Simulation summary

When Zn3PbTeSSe2 (space group Cm) is calculated with r²SCAN, the volume is 25.8 Å³/atom.

In experiments on Al2O3 (sapphire, R-3c), the band gap is 9.0 eV. We ran vdW-DF3-opt2 on Al2O3 (space group Pnnm) and found that its theoretical smallest direct gap is 3.384 eV.

We ran HSE06 on Ge4Sn (space group C2/m) (remark: doubtful: it includes the strain energy of another functional's geometry) and found that its energy of formation is 0.04 eV/atom.

We ran HSE06 on Co6GdLaB4 (space group P6/mmm) and found that its net moment is 0.79 μB/atom.

We ran SG4 on Ni4PdSc (space group F-43m) and found that its lowest optical phonon at the zone centre (negative if imaginary) is 124.2 cm⁻¹.

When BiYNa2Se4 (space group P2/m) is calculated with SOGGA11, the lowest optical phonon at the zone centre (negative if imaginary) is -90.36 cm⁻¹.

In experiments on ZnGeP2 (I-42d), the volume is 20.05 Å³/atom (diffraction). When chalcopyrite ZnGeP2 is calculated with GGA-PBEsol, the volume is 19.7 Å³/atom.

We ran GGA-PBEsol on TiAg4Se4 (space group I-42m) and found that its lowest optical phonon at the zone centre (negative if imaginary) is 25.55 cm⁻¹, its mean electronic relative permittivity is 9.125, its mean lattice thermal conductivity at 300 K is 0.372 W/(m K), its lattice thermal conductivity across the c axis at 300 K is 0.460 W/(m K), its lattice thermal conductivity along the c axis at 300 K is 0.195 W/(m K) and its mean lattice thermal conductivity at 300 K with a single isotope of each element is 0.372 W/(m K).

When AlAuTi (space group F-43m) is calculated with PET-OMAD-S (machine-learned potential), the bulk modulus is 134 GPa.

When Ga2Au2HfBa (space group P-6m2) is calculated with LDA+SOC, the theoretical band gap is 0.00 eV.

We ran r²SCAN on AlB2-type NbB2 (space group P6/mmm) and found that its density of states within about 0.4 eV of the Fermi level is 0.332 states/eV per atom, its Drude plasma energy (mean over directions) is 8.671 eV, its Drude plasma energy (in the basal plane) is 8.556 eV, its Drude plasma energy (along c) is 8.898 eV, its resistivity times mean free path, ρλ (mean over directions) is 6.008 10⁻¹⁶ Ω m² and its resistivity times mean free path, ρλ (in the basal plane) is 6.071 10⁻¹⁶ Ω m².

We ran PBEsol+SOC on FeMn4 (space group I4/m) (remark: not the ground state; doubtful) and found that its density of states within about 0.2 eV of the Fermi level is 1.556 states/eV per atom.

In the lab, unstrained Al2Ru (Fddd) shows a band gap of 0.3 eV (polycrystal, 95% dense, Arrhenius fit of resistivity above 500 K). When C54 Al2Ru (uniaxial strain ∥ [010]: +1.5%) is calculated with LAK, the theoretical band gap is 0.28 eV.

When MgSnP2 (space group I-42d) is calculated with optB88-vdW, the volume is 26.0 Å³/atom.

We ran GGA-PBEsol on KNaCu2TeSe (space group C2/m) and found that its volume is 23.6 Å³/atom.

We ran r²SCAN on ordered Ga0.4In0.6N (space group R3m) and found that its volume is 13.9 Å³/atom.

We ran GGA-PBEsol on LiNa2SbSe4 (space group I-4) (remark: doubtful: it relaxed to a cell whose proportions differ from the given one's by over 8%) and found that its mean electron mass is 0.74 m_e.

We ran vdW-DF3-opt1 on Zn5HgS3Te3 (space group P3m1) and found that its theoretical band gap is 0.00 eV.

We ran r2SCAN+SOC on Hf4CN3 (space group P-3m1) and found that its density of states within about 0.2 eV of the Fermi level is 0.226 states/eV per atom.

We ran MACE-MPA-0 (machine-learned potential) on TiWMo2Si4 (space group Pmm2) (remark: doubtful: it relaxed to a cell whose proportions differ from the given one's by over 8%) and found that its energy of formation is -0.27 eV/atom.

We ran GGA-PBEsol on Cu4BaAs2 (space group Cmmm) ((100)-plane biaxial strain: +1.2%) (remark: doubtful) and found that its energy relative to the unstrained cell is 2.388 meV/atom.

In the lab, unstrained SnNi3 (P63/mmc) shows a band gap of 0 eV (metallic, no gap). When hexagonal SnNi3 (uniaxial strain ∥ [1-100]: +1.2%) is calculated with vdW-DF-cx, the theoretical band gap is 0.00 eV.

When ordered Mg0.25Cd0.25Zn0.5S (space group P-42m) ((001)-plane biaxial strain: +1%) is calculated with HSE06, the theoretical band gap is 3.09 eV.

When Zr2HfN (space group Immm) is calculated with HSE06, the density of states within about 0.2 eV of the Fermi level is 0.374 states/eV per atom, the mean Fermi velocity is 4.883 10⁵ m/s, the shear modulus (Hill average) is 64.53 GPa, the Young's modulus (Hill average) is 169.5 GPa, the Poisson's ratio (Hill average) is 0.314 and the longitudinal speed of sound in a polycrystal is 5.243 km/s.

We ran GGA-PBEsol on Rh3Nb2Ta (space group P4/mmm) and found that its elastic constant C33 is 410.8 GPa, its elastic constant C44 is 120.6 GPa, its Poisson's ratio (Hill average) is 0.341, its longitudinal speed of sound in a polycrystal is 5.482 km/s, its transverse speed of sound in a polycrystal is 2.696 km/s and its elastic Debye temperature is 362.6 K.

When Sc3InN4 (space group Cmmm) (+4.5% biaxial strain in the (001) plane) is calculated with GGA-PBEsol, the volume is 12.3 Å³/atom.

When PbAgTeF (space group P4/nmm) (P = 6 GPa) is calculated with MGGAC, the theoretical band gap is 1.20 eV.

When GaAuYLi (space group F-43m) is calculated with r²SCAN, the lowest optical phonon at the zone centre (negative if imaginary) is 80.41 cm⁻¹.

We ran GGA-PBEsol on CuCsF5 (space group Immm) and found that its volume is 16.2 Å³/atom.

When In2Zn3O6 (space group R3m) ((0001)-plane biaxial strain: -1.5%) is calculated with GGA-PBEsol, the energy relative to the unstrained cell is 5.386 meV/atom and the mean in-plane stress, positive in tension is -4.644 GPa.

We ran rVV10 on LiO2Cl (space group Cmcm) (P = 1 GPa) and found that its theoretical smallest direct gap is 2.810 eV.

When AuAg4In (space group P3m1) is calculated with r²SCAN, the Drude plasma energy (mean over directions) is 7.534 eV, the Drude plasma energy (in the basal plane) is 7.625 eV, the Drude plasma energy (along c) is 7.350 eV, the resistivity times mean free path, ρλ (mean over directions) is 10.75 10⁻¹⁶ Ω m², the resistivity times mean free path, ρλ (in the basal plane) is 10.05 10⁻¹⁶ Ω m² and the resistivity times mean free path, ρλ (along c) is 12.48 10⁻¹⁶ Ω m².